Computed values

Within LDA, FeAu2Cu [P4/mmm] is found to have a calculated band gap of 0.0 eV.
Within LDA, LiCu2VS4 [P-42m] (remark: doubtful) is found to have an electron effective mass of 2.52 electron masses.
Within r2SCAN+rVV10, HgTe [F-43m] (+2% uniaxial strain along [111], other dimensions held) is found to have a calculated band gap of 0.0 eV. Experiment gives unstrained HgTe (F-43m) a band gap of 0 eV (a semimetal, at an unstated temperature).
Within PBEsol, Pt6AuBi [Fm-3m] is found to have a volume of 16 Å³ per atom.
Within PET-MAD-S 1.6 (machine-learned potential), C15 V2Ta [Fd-3m, #227] (+1.6% biaxial strain in the (111) plane, other dimensions held) (remark: without LO-TO splitting) is found to have a highest zone-center phonon of 295 cm⁻¹.
Within LDA, CoFe2Ir6Zr3 [C2/m, #12] is found to have a density of states within about 0.4 eV of the Fermi level of 1.052 states/eV per atom, a spin polarisation near the Fermi level of -24.54 % and a largest spin moment on one atom of 1.676 μB.
AlCu2Ni [F-43m, #216] was studied in r2SCAN, where its volume equals 12 Å³ per atom.
TiZrAl2 [P4mm, #99] was studied in r2SCAN+rVV10, where its calculated band gap equals 0.0 eV.
Within HSE06, Co4NbSc [F-43m, #216] (+1% biaxial strain in the (110) plane) is found to have a density of states within about 0.2 eV of the Fermi level of 0.656 states/eV per atom, an energy relative to the unstrained cell of 2.293 meV/atom and a mean in-plane stress, positive in tension of 2.974 GPa.
In2MgS4 [I-42m, #121] was studied in HSE06, where its calculated band gap equals 2.8 eV.
Within HSE06, Ni2La2O3N [Fmmm, #69] is found to have a magnetic moment of 0.1 μB per atom.
Rb2PdAsP [P21/m] (+1.2% biaxial strain in the (001) plane) was studied in PBEsol, where its volume equals 29 Å³ per atom.
PbSrBa2TeS3 [Pm, #6] was studied in PBEsol, where its static dielectric constant equals 19.
Rh2BaAsP [I4mm, #107] was studied in r2SCAN, where its resistivity from phonons at 300 K (in the basal plane) equals 37.51 μΩ cm, its resistivity from phonons at 300 K (along c) equals 48.66 μΩ cm, its electron-phonon coupling constant λ equals 0.534 and its electrons' mean free path at 300 K equals 4.004 nm.
Nb4Ir [I4/m] was studied in r2SCAN, where its lowest optical phonon at the zone centre (negative if imaginary) equals 111.7 cm⁻¹.
Within r2SCAN, ZnNiPtTi [I-4m2, #119] (remark: doubtful) is found to have a phonon-limited resistivity at 300 K of 48 μΩ cm.
LuNaAs2O7 [C2, #5] was studied in SevenNet-l3i5 (machine-learned potential), where its lowest optical phonon at the zone centre (negative if imaginary) equals -27.54 cm⁻¹.
ZnCdSSe [P3m1, #156] was studied in r2SCAN+D3(BJ), where its static dielectric constant equals 9.
Within HLE16, ZnSiN2 [R3m, #160] is found to have a hole mass (harmonic mean over directions) of 0.773 m_e.
Within MS1, Au2Na4PSb [Amm2, #38] is found to have a hole mass (harmonic mean over directions) of 0.216 m_e.
Within r2SCAN, CuCaSrBa2 [P4/mmm, #123] is found to have a density of states within about 0.2 eV of the Fermi level of 0.914 states/eV per atom, a Drude plasma energy (mean over directions) of 2.369 eV, a Drude plasma energy (in the basal plane) of 2.387 eV, a Drude plasma energy (along c) of 2.334 eV, a resistivity times mean free path, ρλ (mean over directions) of 33.87 10⁻¹⁶ Ω m² and a resistivity times mean free path, ρλ (in the basal plane) of 35.17 10⁻¹⁶ Ω m².
Within r2SCAN, ZrNb3N4 [Pm-3m] is found to have a calculated band gap of 0.0 eV.
Within optB88-vdW, Sn2InZr [P4/mmm, #123] is found to have a formation energy of -0.1 eV per atom.
BiIn2LiS2 [I-4m2, #119] was studied in HSE06, where its calculated band gap equals 0.0 eV.